* hexagonal Ni3In, -1.6% [0001] uniaxial strain: r2SCAN meta-GGA density of states within about 0.2 eV of the Fermi level 0.808 states/eV per atom, spin polarisation near the Fermi level -58.82 %, largest spin moment on one atom 0.312 μB, energy relative to the unstrained cell 2.464 meV/atom, uniaxial stress, positive in tension -4.026 GPa
* ZrScC4 (No. 191), in the ZrScB4 lattice: DFT-LDA density of states within about 0.2 eV of the Fermi level 0.369 states/eV per atom
* FePt3 (No. 139), biaxially strained by +0.75% in the (001) plane: r2SCAN+rVV10 density of states within about 0.2 eV of the Fermi level 0.821 states/eV per atom, mean Fermi velocity 3.269 10⁵ m/s, spin polarisation near the Fermi level -18.46 %, largest spin moment on one atom 3.478 μB, orbital moment of the most magnetic element 0.089 μB, energy relative to the unstrained cell 1.486 meV/atom; vs measured: unstrained FePt3 (Pm-3m): ordered moment 3.3 μB (for Fe, neutron diffraction)
* A15 V3Ge (No. 223), +3.6% [110]/[001] shear strain: r2SCAN+D3(BJ)-ATM density of states within about 0.2 eV of the Fermi level 1.352 states/eV per atom, energy relative to the unstrained cell 2.385 meV/atom, shear stress 1.958 GPa
* Ba3Cd4Ge2 (No. 12), in the Ba3Zn4Ge2 lattice: r2SCAN meta-GGA density of states within about 0.2 eV of the Fermi level 0.560 states/eV per atom
* FePt2Zn (No. 123), biaxially strained by +2.4% in the (001) plane: PBEsol+SOC density of states within about 0.2 eV of the Fermi level 0.502 states/eV per atom, largest spin moment on one atom 2.977 μB, largest orbital moment on one atom, in size 0.059 μB
* Y3MnAl3Si2 (No. 189): r2SCAN meta-GGA density of states within about 0.2 eV of the Fermi level 0.433 states/eV per atom, spin polarisation near the Fermi level -12.51 %, largest spin moment on one atom 3.083 μB
* Mo2Co3Si4 (No. 44), biaxially strained by +3.6% in the (001) plane: r2SCAN meta-GGA density of states within about 0.2 eV of the Fermi level 0.713 states/eV per atom, mean in-plane stress, positive in tension 11.31 GPa
* CaNbB4 (No. 191): TM density of states within about 0.2 eV of the Fermi level 0.323 states/eV per atom
* TaPt2Pd (No. 59): vdW-DF density of states within about 0.2 eV of the Fermi level 0.449 states/eV per atom
* GdHgGa (No. 194), +2% [1-100] uniaxial strain: DFT-LDA density of states within about 0.2 eV of the Fermi level 0.779 states/eV per atom, spin polarisation near the Fermi level -29.20 %, largest spin moment on one atom 6.979 μB
* TaAgCu4 (No. 216): r2SCAN meta-GGA density of states within about 0.2 eV of the Fermi level 0.248 states/eV per atom, shear modulus (Hill average) 85.41 GPa, Young's modulus (Hill average) 221.3 GPa, elastic constant C11 276.8 GPa, elastic constant C12 132.5 GPa, elastic constant C44 95.59 GPa
* AgAl3 (No. 194), in the RuAl3 lattice: SCAN density of states within about 0.2 eV of the Fermi level 0.425 states/eV per atom
* Ti2Cu4Ni2B (No. 139): HSE06 hybrid DFT density of states within about 0.2 eV of the Fermi level 0.711 states/eV per atom
* TaMo2B2 (No. 127), biaxially strained by +0.8% in the (001) plane: HSE06 hybrid DFT density of states within about 0.2 eV of the Fermi level 0.383 states/eV per atom, energy relative to the unstrained cell 2.939 meV/atom, mean in-plane stress, positive in tension 5.059 GPa
* CuAlO2 (R3m): DFT-LDA density of states within about 0.2 eV of the Fermi level 0.365 states/eV per atom, mean Fermi velocity 1.152 10⁵ m/s
* PdCoO2 delafossite, +3.6% [1-100]/[0001] shear strain: N12 density of states within about 0.2 eV of the Fermi level 0.197 states/eV per atom, mean Fermi velocity 4.335 10⁵ m/s, energy relative to the unstrained cell 2.365 meV/atom, shear stress 2.150 GPa
* Cu3Ag3In2 (R-3m): HLE17 (remark: doubtful: the k-mesh, or the interpolation on it, may be too coarse) density of states within about 0.2 eV of the Fermi level 0.302 states/eV per atom
* NiAs-type scandium monotelluride (No. 194): GGA-PBEsol density of states within about 0.2 eV of the Fermi level 0.790 states/eV per atom
* MnPd3Co3Pt (No. 99): GGA-PBEsol density of states within about 0.2 eV of the Fermi level 0.941 states/eV per atom, spin polarisation near the Fermi level -48.42 %, largest spin moment on one atom 3.511 μB
* MnBGe (No. 11): r2SCAN+rVV10 density of states within about 0.2 eV of the Fermi level 0.215 states/eV per atom
* EuZnSbF (No. 129): r2SCAN meta-GGA density of states within about 0.2 eV of the Fermi level 2.195 states/eV per atom, spin polarisation near the Fermi level 99.12 %, largest spin moment on one atom 6.562 μB
* Nb6CuAsP (No. 174), (0001) in-plane biaxial strain of +2.4%, no out-of-plane cell relaxation: vdW-DF-cx density of states within about 0.2 eV of the Fermi level 0.926 states/eV per atom
* SiGe (I-4m2): DFT-LDA density of states within about 0.2 eV of the Fermi level 0.350 states/eV per atom, mean Fermi velocity 13.25 10⁵ m/s